Calculated properties

cubic LaSm3N4 (Pm-3m), -2.4% [110] uniaxial strain
functional: PBEsol
volume per atom: 15.9 Å³ per atom

trigonal Zr6O2N (P-31m), same cell size and shape as Zr6C2N
functional: PBEsol
bulk modulus: 140 GPa

tetragonal Sr5Ag (P4/mmm), +2% biaxial strain in (100), no Poisson relaxation
functional: r2SCAN
remark: doubtful
E(ε) − E(0): 4.863 meV per atom

cubic Cs2AgBiBr6, +2.4% biaxial strain in (001), no Poisson relaxation
functional: HSE06@PBE
calculated energy gap: 2.04 eV
lab value: unstrained Cs2AgBiBr6 (double perovskite, Fm-3m): band gap 1.95 eV (diffuse reflectance)

tetragonal TiIr
functional: r2SCAN-L
calculated energy gap: 0.00 eV
lab value: TiIr (phase not stated): band gap 0 eV (a metal, no gap)

wolframite InTaO4
functional: PBEsol
shortest In nearest-neighbour distance: 2.132 Å
maximum distance from In to its first-shell neighbors: 2.228 Å

tetragonal In2GaBP4 (I-42m)
functional: r2SCAN
volume per atom: 20.2 Å³ per atom

tetragonal GeSi2C2Sn (I-4m2)
functional: HSE06
calculated energy gap: 0.00 eV

orthorhombic Ag3PSe4 (Pmn2_1), -3% (001) biaxial strain
functional: PBEsol
CBM effective mass: 0.15 m₀

monoclinic EuAuAg (C2/m)
functional: SevenNet-l3i5 (machine-learned potential)
lowest ω_opt(Γ) (< 0 if imaginary): 42.09 cm^-1

Nb4Au3 (P6/mmm)
functional: RPA@r2SCAN
E_f: 0.05 eV atom⁻¹

orthorhombic InAl3As3Bi (Amm2)
functional: r2SCAN
calculated smallest valence-to-conduction band gap at the same k-point: 0.421 eV

cubic Mg3GeO (Pm-3m)
functional: MACE-MPA-0 (machine-learned potential)
Voigt–Reuss–Hill shear modulus: 46.46 GPa
Hill-averaged Young's modulus: 116.6 GPa
stiffness matrix element C11: 135.4 GPa
stiffness matrix element C12: 51.20 GPa
stiffness matrix element C44: 49.61 GPa
VRH Poisson's ratio: 0.255

orthorhombic Pb4Sn3S7 (Imm2), uniaxial ε_[100] = -4.5%, ε⊥ = 0
functional: HSE06
calculated energy gap: 0.00 eV

trirutile Ta2VO6
functional: PBEsol+SOC
remark: not the ground state
calculated energy gap: 0.00 eV

orthorhombic In2GaAlN4 (Imm2), -1% (001) biaxial strain
functional: HSE06
volume per atom: 13.1 Å³ per atom